Sn3GeSi10 (R3m) by r²SCAN -> lattice constant a 4.027 Å, lattice constant c 69.28 Å, mass per unit volume 3.633 g/cm³, average nearest-neighbor distance 2.400 Å
rock-salt ZnO, -1.5% uniaxial strain parallel to [001] by PET-OMat-S (machine-learned potential) -> volume per atom 10.2 Å³ per atom; vs experimental value: unstrained ZnO (P63mc): volume = 11.90 Å³/atom (298 K, diffraction)
AgF (silver fluoride), 2D form, in-plane strain: -1%, biaxial by LAK -> conduction band minimum below the vacuum level 4.77 eV
ScSiSe3 (P-31m) by rVV10 (remark: doubtful) -> harmonic mean of the directional hole effective masses 1.209 m0
MoVTe4 (P-3m1) by r²SCAN+rVV10 -> magnetic moment per atom 0.17 μ_B/atom
CuMnGaS3 (P1), spins parallel by WC -> highest spin magnetic moment among all atomic sites 4.287 Bohr magnetons
4Hc-TaSe₂ by HSE06+D3(BJ) -> calculated band gap 0.00 eV; vs experimental value: TaSe2 (P63/mmc): band gap = 0 eV (a metal, no gap)
MgPb₃SnTe₅ (magnesium lead tin telluride) (R3̄m), R3m chemical order, 14% hetero-pairs by GGA-PBEsol -> CBM effective mass 0.23 m0